Ba2LaRuO6 (space group R-3), +2% uniaxial strain along [11-20] by r2SCAN meta-GGA (remark: not the ground state) → net moment 0.3 μB/atom
cubic Al1 Cu1 Ti1 Zn1 (space group F-43m, No. 216) by r2SCAN+SOC → volume 14 Å³/atom
hexagonal Ge2 Ru6 Si1 (space group P-6, No. 174), keeping the Pd6Ge2Si lattice by SOGGA → density of states within about 0.2 eV of the Fermi level 1.571 states/eV per atom
monoclinic ordered Zn0.4Cd0.6S0.6Te0.4 (space group C2, No. 5) by r2SCAN meta-GGA → volume 26 Å³/atom
hexagonal Al1 B2 (space group P6/mmm, No. 191) by PET-OMAD-S (machine-learned potential) (remark: without LO-TO splitting) → top optical phonon 938 cm-1; vs experimental value: highest zone-centre phonon = 980 cm⁻¹ (hexagonal Al1 B2-type, Raman scattering)
Ta2IrPtCu2Al2 (space group P-4m2) by PET-MAD-S 1.6 (machine-learned potential) → volume 15 Å³/atom
rhombohedral ordered ZnS0.4Se0.2Te0.4 (space group R3m, No. 160) by optB86b-vdW (remark: doubtful: it includes the strain energy of another functional's geometry) → energy of formation -0.6 eV/atom
TaRuNi4 (space group F-43m) by HISS (remark: doubtful: the run may have ended in a false, metastable or unconverged electronic or spin state) → net moment 0.7 μB/atom
NaPt2S3 (space group R-3m), on the lattice of NaPt2Se3 by r2SCAN0 → calculated band gap 2.7 eV
orthorhombic Al3 Rh1 Ru3 Ti1 (space group Amm2, No. 38) by r2SCAN meta-GGA → calculated band gap 0.0 eV
rhombohedral Ca1 S2 Se2 Zn3 (space group R3m, No. 160) by r2SCAN meta-GGA → volume 24 Å³/atom
tetragonal Au3 Li1 Lu4 (space group P4/mmm, No. 123) by PET-OMat-S (machine-learned potential) → bulk modulus 62 GPa
rhombohedral Ba4 Mg1 Te5 (space group R-3m, No. 166) by GGA-PBEsol → elastic Debye temperature 171.9 K
orthorhombic Al1 Sc3 Si2 (space group Immm, No. 71), +2.25% [100]/[010] shear strain by r2SCAN meta-GGA (remark: without LO-TO splitting) → top optical phonon 382 cm-1
rhombohedral Ni1 Ru1 Sn4 (space group R-3m, No. 166) by PET-OMat-S (machine-learned potential) (remark: without LO-TO splitting) → top optical phonon 169 cm-1
monoclinic ordered In0.75Ga0.25Se0.75S0.25 (space group Cm, No. 8), +0.5% axial strain in the [001] direction by HSE06+D3(BJ) → lowest optical phonon at the zone centre (negative if imaginary) 45.25 cm⁻¹
Ba3V2O8 (space group R-3m), -1.5% biaxial strain in the (0001) plane by DD-r2SCANH → calculated smallest direct gap 6.850 eV; vs experimental value: unstrained Ba3V2O8 (R-3m): band gap = 3.57 eV (powder, UV-vis diffuse reflectance)
trigonal ordered Cd0.5Zn0.5S0.25Se0.75 (space group P3m1, No. 156) by GGA-PBEsol → elastic Debye temperature 224.6 K
cubic ordered In0.75Ga0.25P (space group P-43m, No. 215) by HSE06 hybrid DFT (remark: doubtful: it includes the strain energy of another functional's geometry) → energy of formation -0.4 eV/atom
Sc2RuPd (space group Fm-3m) by TM → volume 17 Å³/atom
Heusler FeCo2Ge, +1.6% axial strain in the [111] direction by HSE06 hybrid DFT → lowest optical phonon at the zone centre (negative if imaginary) 190.4 cm⁻¹
SrMg2S3 (space group P-3m1) by PET-MAD-S 1.6 (machine-learned potential) → energy of formation -1.9 eV/atom
cubic Cu2 La1 Mg1 (space group Fm-3m, No. 225), (111) in-plane biaxial strain of +3.6% by DFT-LDA (remark: doubtful) → energy relative to the unstrained cell 9.065 meV/atom
monoclinic K1 S1 Tl1 (space group P21/m, No. 11) by HSE06 hybrid DFT → volume 32 Å³/atom
cubic InN, under uniaxial strain of +2% in the [110] direction, other dimensions fixed by GFN1-xTB (tight binding) → energy relative to the unstrained cell 2.328 meV/atom, uniaxial stress, positive in tension 2.346 GPa
CaClI (space group C2/m), at 0.5 GPa by rVV10 → lowest optical phonon at the zone centre (negative if imaginary) 40.76 cm⁻¹
smithsonite (ZnCO3), at a pressure of 3 GPa by r2SCAN meta-GGA → lowest optical phonon at the zone centre (negative if imaginary) 155.7 cm⁻¹, mean lattice thermal conductivity at 300 K 6.856 W/(m K), lattice thermal conductivity across the c axis at 300 K 6.671 W/(m K), lattice thermal conductivity along the c axis at 300 K 7.223 W/(m K), mean lattice thermal conductivity at 300 K with a single isotope of each element 6.981 W/(m K); vs experimental value: ZnCO3 (R-3c): thermal conductivity = 3.31 W/(m K) (polycrystal, 99% dense, 308 K, measured on a machined disk); ZnCO3 (smithsonite, R-3c) at ambient pressure: thermal conductivity = 2.56 W/(m K) (298 K)
Ga4AsPSb2 (space group I-4), +0.5% uniaxial strain along [100] by B3LYP → calculated smallest direct gap 0.945 eV, energy relative to the unstrained cell 0.159 meV/atom, uniaxial stress, positive in tension 0.386 GPa
MgCd2ZnTe4 (space group R3m) by GAM → elastic Debye temperature 172.6 K
monoclinic Mg1 Se4 W1 (space group C2/c, No. 15) by TASK (remark: doubtful) → hole mass (harmonic mean over directions) 0.328 m_e
trigonal Be1 Mg1 Se3 Zn1 (space group P3m1, No. 156), +3.6% [1-100]/[0001] shear strain by GGA-PBEsol → static permittivity 9
Sn3S5Se (space group Cm) by HSE06+D3(BJ) → energy of formation -0.6 eV/atom